First-principles data

vdW-DF3-opt2 gives LaRu4Sb12 (Im-3) a V/N of 24.0 A^3/atom.

r2SCAN+D4 predicts that orthorhombic IrV has a V/N of 13.5 A^3/atom. As measured, it has a volume of 13.67 Å³/atom (diffraction).

revPBE gives defect chalcopyrite Ga₂CdS₄ (I4̄, No. 82) a V/N of 24.5 A^3/atom. Experiment gives it a volume of 22.37 Å³/atom (diffraction).

revPBE predicts that VMgLiO₄ (Cmcm, No. 63) has a V/N of 11.4 A^3/atom. Measurements on it find a volume of 10.80 Å³/atom (293 K, diffraction).

optB88-vdW gives galena (PbS) a V/N of 26.9 A^3/atom. In experiments on PbS (Fm-3m), the volume is 26.15 Å³/atom (diffraction).

BEEF-vdW gives rock-salt VN a V/N of 8.8 A^3/atom. Experimentally, it has a volume of 8.77 Å³/atom (diffraction).

r2SCAN meta-GGA gives anti-CdCl2-type Y₂C a V/N of 23.2 A^3/atom. Experimentally, it has a volume of 22.71 Å³/atom (diffraction).

HSE06+D3 gives Cd₂EuP₂ (P3̄m1, No. 164) a V/N of 22.2 A^3/atom.

revTPSS predicts that MnCsBr₃ (P6₃/mmc, No. 194) has a V/N of 33.5 A^3/atom. Experiment gives MnCsBr3 (P63/mmc) a volume of 32.76 Å³/atom (diffraction).

vdW-DF3-opt2 gives AlLa (Cmcm, No. 63) a V/N of 25.9 A^3/atom.

r2SCAN meta-GGA predicts that bytízite (Cu₃SbSe₃) has a V/N of 20.8 A^3/atom. In experiments on it, the volume is 20.70 Å³/atom (diffraction).

B3LYP predicts that Cu₂Y (Imma, No. 74) has a V/N of 19.2 A^3/atom. Experimentally, Cu2Y (Imma) has a volume of 18.07 Å³/atom (diffraction).